Calculated properties

compound  symmetry  case  method  remark  computed smallest direct gap [eV]  experiment
(010) In2TiF6 surface  No. 12  3.8 Å thick  HSEsol  -  3.755  -
(110) CsBaIrH6 surface  No. 216  5.8 Å thick  rSCAN  -  3.108  -
(100) Mg2CdZn2Se5 surface  No. 44  6.2 Å thick  hybrid DFT (HSE06)  -  3.027  -
(0001) hexagonal K3Bi surface  No. 194  10.9 Å thick  hybrid DFT (HSE06)  -  0.668  -
(101) PtSe surface  No. 84  9.6 Å thick  sX-LDA  -  0.922  -
(10-10) Cd6S2Se3Te surface  No. 157  19.3 Å thick  HSE12s  -  2.121  -
ZnInNO  Pmc21  (010) surface, 5.8 Å film  evGW0@r²SCAN  doubtful: the cells may differ in a second way, such as a distortion that only some of them made, so their differences needn't come from the stated change  2.718  -
(101) Pb2SeTe surface  No. 129  8.4 Å thick  DFT-PBEsol  -  0.613  bulk PbSe0.5Te0.5 (alloy, Fm-3m): band gap 0.3 eV (300 K, optical gap)
Pb2HgO2Cl2  No. 12  -  hybrid DFT (HSE06)  -  3.356  -
(110) double perovskite CaHe2ZrF6 surface  -  6.0 Å thick  r²SCAN+D3(BJ)-ATM  -  7.452  -
CdSnSb2  -  (110) film, about 14 Å thick, with P for the outermost Sb  hybrid DFT (HSE06)  -  0.997  -
(010) Rb5ClI4 surface  No. 71  10.8 Å thick  DFT (r2SCAN)  -  4.488  -